Simulation summary

formula	space group	functional	remark	result	expt.
Ce6WO12	R-3	r2SCAN+U	-	Ce 5d projected DOS at the Fermi level (states/eV per Ce atom) 0.019; Ce 4f projected DOS at the Fermi level (states/eV per Ce atom) 2.93; W 5d projected DOS at the Fermi level (states/eV per W atom) 0.16; O 2p projected DOS at the Fermi level (states/eV per O atom) 0.031	-
In3CuCa2	No. 8	r2SCAN	-	avg. Bader vol. (Ca) 15.3 Å³; avg. Bader vol. (Cu) 22.9 Å³; avg. Bader vol. (In) 31.5 Å³	-
ThCoSn	P-62m	r2SCAN	-	ε′(633 nm) 8.3; optical dielectric constant (imaginary part, 633 nm) 27	-
IrPdTe4	No. 10	r2SCAN+rVV10	-	interband part of Im ε(ω) at a photon energy of 0.5 eV 37; interband part of Im ε(ω) at a photon energy of 0.75 eV 39; interband part of Im ε(ω) at a photon energy of 1 eV 38; interband part of Im ε(ω) at a photon energy of 1.25 eV 28; interband part of Im ε(ω) at a photon energy of 1.5 eV 25; interband part of Im ε(ω) at a photon energy of 2 eV 24	-
InZn2Au5Ag2	No. 127	r2SCAN	-	Ag 4d orbital occupancy per atom 9.9; DOS-weighted average of E − EF over occupied Ag 4d states -4.66 eV; Au 5d orbital occupancy per atom 9.7; DOS-weighted average of E − EF over occupied Au 5d states -4.82 eV; Zn 3d orbital occupancy per atom 10; DOS-weighted average of E − EF over occupied Zn 3d states -7.88 eV	-
CoZnHgF6	No. 163	r2SCAN+U shifted to the HSE06 gap	-	n(E ⊥ c) at 589 nm 1.66; RI at 589 nm (along c) 1.64	-
Mg6AuZn2	P-3m1	r2SCAN	-	Au 5d orbital occupancy per atom 9.8; DOS-weighted average of E − EF over occupied Au 5d states -5.19 eV; Zn 3d orbital occupancy per atom 10; DOS-weighted average of E − EF over occupied Zn 3d states -7.64 eV	-
BaCrO4	P21/c	r2SCAN shifted to the HSE06 gap	-	n(0) 1.99; electronic dielectric constant 3.95; real refractive index (589 nm) 2.05; long-wavelength birefringence 0.076; birefringence value (Δn) at λ = 589 nm 0.085; constringence 20	BaCrO4 (hashemite, Pnma): refractive index 1.96 (at 589 nm, orthorhombic)
LaPtH5	C2/c	r2SCAN	-	ratio of absorption cross-section to particle volume for a small sphere suspended in water at wavelengths of 400 to 700 nm 13 μm²/μm³; ratio of absorption cross-section to particle volume for a small sphere suspended in water at wavelengths of 700 to 1350 nm 5.4 μm²/μm³	-
PuCdKCl6	No. 163	r2SCAN+rVV10	-	magnitude of the Pu spin magnetic moment with spin-orbit coupling 4.55 μB; total ms (with SOC) 4.86 μB per formula unit	-
Au2SiTe3	No. 44	r2SCAN+rVV10	-	stiffness coefficient c44 26.7 GPa; stiffness coefficient c55 24.3 GPa; stiffness coefficient c66 12.1 GPa	-
YBO2Se	Cmc21	r2SCAN	-	Vzz(Se) -2.62 ×10²¹ V/m²; η of the EFG at Se 0.57	-
Ga3CuY2	No. 156	r2SCAN	-	Ga 4p orbital occupancy per atom 2.4; DOS-weighted average of E − EF over occupied Ga 4p states -2.70 eV	-
Al9Ni3Er	No. 155	r2SCAN	-	ratio of absorption cross-section to particle volume for a small sphere suspended in water at wavelengths of 400 to 700 nm 8.8 μm²/μm³; ratio of absorption cross-section to particle volume for a small sphere suspended in water at wavelengths of 700 to 1350 nm 4.1 μm²/μm³	-
PtY7S5	No. 63	r2SCAN	metallic, and in good metals electrons carry most of the heat	K/μ 1.90; speed of longitudinal sound waves 5.24 km/s; speed of sound (transverse waves) 2.92 km/s; Debye-averaged speed of sound 3.25 km/s; Debye temperature θD 342 K; κ_min 0.77 W m-1 K-1	-
Ta2LaLi2O7	No. 139	r2SCAN	-	atomic volume 12.0 Å^3/atom	volume 12.25 Å³/atom (diffraction)